With optB86b-vdW, we obtain for portlandite (Ca(OH)$_{2}$) a bulk modulus K of 39 GPa. In the lab, it shows a bulk modulus of 31.6 GPa (single crystal, Brillouin scattering).
Calculations on PbTaSe$_{2}$ in P$\bar{6}$m2 with revPBE+D3 yield a volume of 23 Å3/atom. In the lab, PbTaSe2 (P-6m2) shows a volume of 23.96 Å³/atom (diffraction).
Calculations on Na$_{2}$CdGe$_{2}$Se$_{6}$ in Cc with r2SCANh yield a ΔE$_{f}$ of -0.8 eV per atom.
With OFR2, we obtain for fcc Ag a volume of 17 Å3/atom. As measured, it has a volume of 17.05 Å³/atom (293 K, diffraction).
Calculations on NaB3O5 in P21/c with r2SCAN yield a cohesive energy of 6.32 eV per atom.
With revPBE, we obtain for Li$_{2}$In$_{2}$GeSe$_{6}$ in Cc a lattice constant a of 13.162 Å, a unit-cell parameter b of 7.773 Å, a c-axis length of 13.072 Å and an interaxial angle β of 109.50 deg. In experiments on Li2In2GeSe6 (Cc), a = 12.723, b = 7.453, c = 12.67 Å (single crystal, 296 K, single-crystal diffraction, on the paper's own axes).
Calculations on pyrite-type SiAs$_{2}$ with AM05 yield a ΔE$_{f}$ of 0.0 eV per atom. In the lab, SiAs2 (Pbam) shows a formation enthalpy of -11.1 kJ/mol (298 K, direct synthesis drop calorimetry).
Calculations on half-Heusler ErPdBi with r2SCAN+D4 yield a volume of 24 Å3/atom.
With LAK, we obtain for gamma-LiAlO$_{2}$ a volume of 10 Å3/atom. Experiment gives LiAlO2 (P41212) a volume of 10.43 Å³/atom (345 K, diffraction).
With rev-vdW-DF2, we obtain for Nb3Br8 in R-3m (remark: without LO-TO splitting) a highest Γ-point phonon frequency of 303 cm-1. Experiment gives Nb3Br8 (R-3m) a highest zone-centre phonon of 310 cm⁻¹ (300 K, polarized Raman scattering).
Calculations on D03 Fe$_{3}$Ga with B3LYP yield a lattice constant a of 5.948 Å. As measured, Fe3Ga (Fm-3m) has a = 5.812 Å.
With revPBE+D3, we obtain for WAl$_{4}$ in Cm a ΔE$_{f}$ of -0.1 eV per atom.
With optB86b-vdW, we obtain for wittichenite (BiCu$_{3}$S$_{3}$) a volume of 19 Å3/atom. Experiment gives it a volume of 19.26 Å³/atom (diffraction).
With HSE06, we obtain for marcasite-type RuAs2 in Pnnm (on the r2SCAN structure) a calculated band gap of 0.9 eV. Measurements on it find a band gap of 0.69 eV (powder, temperature-dependent resistivity).
With revPBE, we obtain for BaSnS2 in P21/c a volume of 32 Å3/atom. In the lab, it shows a volume of 28.57 Å³/atom (diffraction).
With HSE06, we obtain for barringerite (Fe$_{2}$P) (remark: in the listed cell's axes, as a mean over any domains of the calculated Amm2 structure) a C11 of 207 GPa, a C12 of 60.6 GPa, a C13 of 74.8 GPa, a C33 of 168 GPa, a C44 of 71.0 GPa and a C66 of 73.1 GPa.
With B3LYP, we obtain for BiNbO4 in Pnna (remark: of the electrons alone, at long wavelengths) a refr. index of 2.23 and an optical anisotropy Δn of 0.0540.
With r2SCAN+D3, we obtain for beta-MnS in F$\bar{4}$3m a spin moment per Mn atom of 4.09 μ_B. Experimentally, MnS (F-43m) has an ordered moment of 5 μB (β, for Mn, 4.7 K).
With revPBE+D3, we obtain for Sr-åkermanite (Sr$_{2}$MgSi$_{2}$O$_{7}$) in P$\bar{4}$2$_{1}$m a calculated minimum vertical gap between the valence and conduction bands of 5.07 eV.
Calculations on smithsonite (ZnCO3) in R-3c with PBE yield a volume of 10 Å3/atom. When it is measured, the volume is 9.39 Å³/atom (diffraction).
Calculations on CdCl$_{2}$ in R$\bar{3}$m (based on the r²SCAN-rVV10 crystal structure) with G0W0 from r2SCAN yield a calculated minimum vertical gap between the valence and conduction bands of 6.13 eV. In the lab, it shows a band gap of 6.4 eV (single crystal, near-normal-incidence reflectance).
Calculations on antifluorite Mg$_{2}$Ge in Fm$\bar{3}$m with MS2 yield a longitudinal elastic wave velocity of 6.14 km/s, a speed of sound (shear) of 3.87 km/s and a T$_{Debye}$ of 457 K. When it is measured, the Debye temperature is 492 K (from elastic constants measured by sound velocities at 80-300 K).
Calculations on α-Li$_{3}$N with HSE06+D3 yield a calculated band gap of 2.1 eV. Measurements on Li3N (P6/mmm) find a band gap of 2.2 eV (300 K).
Calculations on fcc Sr with AM05 yield a lattice constant a of 5.978 Å. Experimentally, Sr (Fm-3m) has a = 6.084 Å (ccp, 298 K).